orthorhombic Zn3CrN4 (space group Pmn21, orthorhombic) by r2SCAN → density 5.60 g/cm3, decomposition energy ΔEd (compound minus competing phases) -36 meV/atom, atomisation energy per atom 3.65 eV atom⁻¹
CaSbO2Cl (space group P21/m), (10-1) surface by r2SCAN+rVV10 → γ_surf 0.44 J/m²
monoclinic NbVSi4 (space group P2, monoclinic) by r2SCAN → magnetization M 0.00 μ_B/atom
Fe5Ir3 (space group Cmmm), (112) surface by r2SCAN → work function φ 4.52 eV
orthorhombic K2BiF5 (space group Pnma, orthorhombic) by r2SCAN+rVV10 → magnetization M 0.00 μ_B/atom
orthorhombic Mg2Co5B4 (space group Pbam, orthorhombic), double counting: fixed, bands: r2scan, kelvin: 600 by r2SCAN+DMFT at 600 K with a fixed double counting, paramagnetic → DMFT bandgap Eg in the PM phase 0.0 eV, m*/m_DFT from DMFT 1.45, electronic specific heat coefficient γ per formula unit from dynamical mean-field theory 24.0 mJ/(mol K²), largest long-lived local moment along one axis in paramagnetic DMFT 0.24 μ_B, maximum instantaneous local moment along a single axis (DMFT) 1.41 μ_B
tetragonal CaCo2Si2 (space group I4/mmm, tetragonal) by PBEsol+DMFT at 600 K with a fixed double counting → share of the density of states projected onto magnetic ions at the poorer gap edge in dynamical mean-field theory (0 if there is no gap or a wide band sets it) 0.00 %
orthorhombic CuSbSe (001) surface (space group Pbcn, orthorhombic) by r2SCAN → work function φ 4.85 eV
tetragonal NaYZn2F8 (space group I422, tetragonal) by r2SCAN → calculated energy band gap 5.36 eV
Sr2YOsO6 (space group P21/c) by r2SCAN → volume 13.8 Å³ per atom
tetragonal CoGa2 (space group P4/mmm, tetragonal) by r2SCAN → shear modulus 72 GPa, Young modulus 184 GPa
HfFe4As2 (space group P42/mnm), (211) surface by r2SCAN → work function φ 4.46 eV
V4C3 (space group Cmmm), (201) surface by r2SCAN → γ_surf 1.82 J/m²
hexagonal Ca3As2P (space group P-62m, hexagonal) by r2SCAN → shear modulus 34 GPa, Young modulus 84 GPa
MgO (space group Fm-3m) by r2SCAN → volume 9.2 Å³ per atom; vs expt.: volume 9.34 Å³/atom (diffraction)
orthorhombic BaAu (101) surface (space group Pnma, orthorhombic) by r2SCAN → γ_surf 0.50 J/m²